{"compound": "GaBAs2", "space_group": "R3m", "system": "at p = 7.5 GPa", "method": "r2SCAN+D3(BJ)", "calculated band gap [eV]": 0.40}
{"compound": "NaLiSeO4", "space_group": "I-4", "method": "DSH", "calculated Eg (direct) [eV]": 9.631}
{"compound": "Sb4Se4TeS", "space_group": "P2/m", "method": "HSE06+D3(BJ)", "energy of mixing ΔE_mix (reference states: Sb2Se2Te and Sb2Se2S, both in space group R-3m) [meV/atom]": 20.45}
{"compound": "Li4Ta3NbO12", "space_group": "Im-3m", "method": "DFT (LDA)", "mean atomic volume [Å³ per atom]": 12.0}
{"compound": "CaIrRuGe2", "space_group": "I-4m2", "method": "DFT-r2SCAN", "unit cell dimension a [angstrom]": 4.216, "c-axis length [angstrom]": 10.12, "volumetric mass density [g/cm3]": 8.837, "mean distance to the closest neighbouring atom [angstrom]": 2.598}
{"compound": "Ge2Sn", "space_group": "P4/nmm", "method": "MACE-MPA-0 (machine-learned potential)", "mean atomic volume [Å³ per atom]": 22.8}
{"compound": "Ga4AlAs5", "space_group": "I-4", "method": "DFT-PBEsol", "remark": "without LO-TO splitting", "highest-frequency Γ mode without LO–TO splitting [cm^-1]": 345}
{"compound": "Sn5GeSi3C", "space_group": "Cm", "system": "-4.5% biaxial strain parallel to (001), zero out-of-plane strain", "method": "DFT-r2SCAN", "near-Fermi-level density of states (DOS, window half-width ≈ 0.2 eV) [states/eV per atom]": 0.051, "elastic strain energy [meV/atom]": 56.02, "mean biaxial stress (tension positive) [GPa]": -8.831}
{"compound": "cubic BAs", "space_group": "F-43m", "system": "+1.5% uniaxial strain along [001]", "method": "DFT-HSE06", "volumetric mass density [g/cm3]": 5.193, "mean distance to the closest neighbouring atom [angstrom]": 2.073, "shortest As–X distance (X in the first shell) [angstrom]": 2.073, "distance from arsenic to the furthest atom in its first coordination sphere [angstrom]": 2.073, "average lateral strain [%]": -0.275, "experimental value": "unstrained BAs (F-43m): density 5.22 g/cm³"}
{"compound": "calcite-type SrCO3", "space_group": "R-3c", "method": "DFT-HSE06", "heat of formation [eV per atom]": -2.36, "experimental value": "SrCO3 (Pnma): formation enthalpy -1233 kJ/mol (powder, 298.15 K, acid solution calorimetry)"}
{"compound": "NaBeAs", "space_group": "P4/nmm", "method": "PET-OMat-S+D3(BJ) (machine-learned potential)", "K0 [GPa]": 51}
{"compound": "In6P3SbAs2", "space_group": "Cm", "method": "DFT-PBEsol", "heat of formation [eV per atom]": -0.15}
{"compound": "Ca4Po3Te", "space_group": "Pm-3m", "system": "(001) biaxial strain, ε = +1.2%", "method": "DFT-PBEsol", "mean atomic volume [Å³ per atom]": 33.7}
{"compound": "WRu5Al4", "space_group": "P4/mmm", "method": "DFT-HSE06", "K0 [GPa]": 233}
{"compound": "Ag2SnF6", "space_group": "P-31m", "method": "r2SCAN+D3(BJ)-ATM", "conduction-band effective mass [m_0]": 0.47}
{"compound": "AlGa3N2Sb2", "space_group": "P3m1", "method": "DFT-HSE06", "heat of formation [eV per atom]": -0.04}
{"compound": "Ta2TiSi3C6", "space_group": "P3m1", "method": "DFT-HSE06", "near-Fermi-level density of states (DOS, window half-width ≈ 0.4 eV) [states/eV per atom]": 0.251, "isotropic shear modulus μ (Hill approximation) [GPa]": 89.88, "Young's modulus E in the Hill approximation [GPa]": 236.2, "C11 [GPa]": 388.4, "C12 [GPa]": 134.7, "C13 [GPa]": 119.9}
{"compound": "SnZn3SSe3", "space_group": "Pmm2", "method": "DFT-HSE06", "calculated Eg (direct) [eV]": 1.675}
{"compound": "GaBP2", "space_group": "P-4m2", "method": "DFT-PBEsol", "remark": "doubtful: the gap is so narrow that the bands may be inverted", "directional harmonic mean hole mass ⟨1/mh*⟩⁻¹ [m_0]": 0.237}
{"compound": "PtCd2", "space_group": "Fm-3m", "method": "DFT-PBEsol", "mean atomic volume [Å³ per atom]": 21.1}
{"compound": "SiBiSe3", "space_group": "P-31m", "system": "in the unit cell of SiBiTe3", "method": "TASK", "calculated Eg (direct) [eV]": 1.399}
{"compound": "BaMgTe2", "space_group": "R-3m", "method": "optB88-vdW", "calculated band gap [eV]": 1.71}
{"compound": "Cu3V2O8", "space_group": "P-1", "method": "OFR2", "largest single-site spin moment (m_max) [μ_B]": 0.608}
{"compound": "VTe2", "space_group": "P-3m1", "method": "vdW-DF2", "min. optical phonon freq. at Γ (imag. as negative) [cm^-1]": 87.00}